## Ba4Zn (space group I4/m)
PBEsol results
remark: without LO-TO splitting
highest phonon wavenumber at q = 0 (without LO–TO splitting): 100 cm⁻¹

## InAl2N3 (space group P-3m1), under 6 GPa
r²SCAN results
remark: without LO-TO splitting
highest phonon wavenumber at q = 0 (without LO–TO splitting): 750 cm⁻¹

## In3As2Sb (space group Pmn2_1)
PBEsol results
remark: without LO-TO splitting
highest phonon wavenumber at q = 0 (without LO–TO splitting): 218 cm⁻¹

## Ti3Mo3PdAl (space group R3)
EAM (force field) results
remark: without LO-TO splitting
highest phonon wavenumber at q = 0 (without LO–TO splitting): 369 cm⁻¹

## InGaSb2 (space group R3m)
PET-OMat-S (machine-learned potential) results
remark: without LO-TO splitting
highest phonon wavenumber at q = 0 (without LO–TO splitting): 200 cm⁻¹

## AlB4N5 (space group R3m), under 15 GPa
PBEsol results
remark: without LO-TO splitting
highest phonon wavenumber at q = 0 (without LO–TO splitting): 1292 cm⁻¹

## BaPd2Sn2 (space group C2/m)
MACE-MPA-0 (machine-learned potential) results
remark: without LO-TO splitting
highest phonon wavenumber at q = 0 (without LO–TO splitting): 164 cm⁻¹

## HfIrSb (space group F-43m), using the TiIrSb cell parameters
HSE06 results
remark: without LO-TO splitting
highest phonon wavenumber at q = 0 (without LO–TO splitting): 211 cm⁻¹

## GeSc2Te4 (space group R-3m), +0.5% biaxial strain in the (0001) plane
r2SCAN+rVV10 results
remark: without LO-TO splitting
highest phonon wavenumber at q = 0 (without LO–TO splitting): 247 cm⁻¹

## NaZnSeH (space group R-3m), (11-20) biaxial strain, ε∥ = +1.5%, ε⊥ = 0
r²SCAN results
remark: without LO-TO splitting
highest phonon wavenumber at q = 0 (without LO–TO splitting): 1650 cm⁻¹

## Cd4SnSe5 (space group I4/mmm)
PET-MAD-S 1.6 (machine-learned potential) results
remark: without LO-TO splitting
highest phonon wavenumber at q = 0 (without LO–TO splitting): 165 cm⁻¹

## zircon-type LuVO4, +1.6% (001) biaxial strain
r²SCAN results
remark: without LO-TO splitting
highest phonon wavenumber at q = 0 (without LO–TO splitting): 904 cm⁻¹
measured: unstrained LuVO4 (I41/amd): highest zone-centre phonon = 901 cm⁻¹ (Raman)

## In3AlN3P (space group Cm)
PBEsol results
remark: without LO-TO splitting
highest phonon wavenumber at q = 0 (without LO–TO splitting): 637 cm⁻¹

## VCu (space group P4/nmm), under 16 GPa
HSE06 results
remark: without LO-TO splitting
highest phonon wavenumber at q = 0 (without LO–TO splitting): 322 cm⁻¹

## LaGaOSe2 (space group Aem2)
PBEsol results
remark: without LO-TO splitting
highest phonon wavenumber at q = 0 (without LO–TO splitting): 457 cm⁻¹

## ZnInGe3 (space group Cm)
PBEsol results
remark: without LO-TO splitting
highest phonon wavenumber at q = 0 (without LO–TO splitting): 240 cm⁻¹

## Cu3Ga2 (space group C2/m)
r²SCAN results
remark: without LO-TO splitting
highest phonon wavenumber at q = 0 (without LO–TO splitting): 211 cm⁻¹

## OsO4 (space group I-42m), under 2 GPa
rVV10 results
remark: without LO-TO splitting
highest phonon wavenumber at q = 0 (without LO–TO splitting): 970 cm⁻¹

## rutile GeO2 (space group P42/mnm), +4.5% shear strain between [001] and [110]
r²SCAN results
remark: without LO-TO splitting
highest phonon wavenumber at q = 0 (without LO–TO splitting): 857 cm⁻¹
measured: unstrained GeO2 (rutile, P42/mnm): highest zone-centre phonon = 870 cm⁻¹ (single crystal, nonpolarized backscattering Raman)

## V3Ru2Ir (space group C2/m)
r²SCAN results
remark: without LO-TO splitting
highest phonon wavenumber at q = 0 (without LO–TO splitting): 255 cm⁻¹

## CaZnCu (space group P4/nmm)
MACE-MPA-0 (machine-learned potential) results
remark: without LO-TO splitting
highest phonon wavenumber at q = 0 (without LO–TO splitting): 172 cm⁻¹

## Ge4Si3C (space group Pm), -3.6% (100) biaxial strain
PBEsol results
remark: without LO-TO splitting
highest phonon wavenumber at q = 0 (without LO–TO splitting): 591 cm⁻¹

## Cr4N (space group Cmmm)
PBEsol results
remark: without LO-TO splitting
highest phonon wavenumber at q = 0 (without LO–TO splitting): 660 cm⁻¹

## Pd2AuSn (space group Fm-3m)
PBEsol results
remark: without LO-TO splitting
highest phonon wavenumber at q = 0 (without LO–TO splitting): 162 cm⁻¹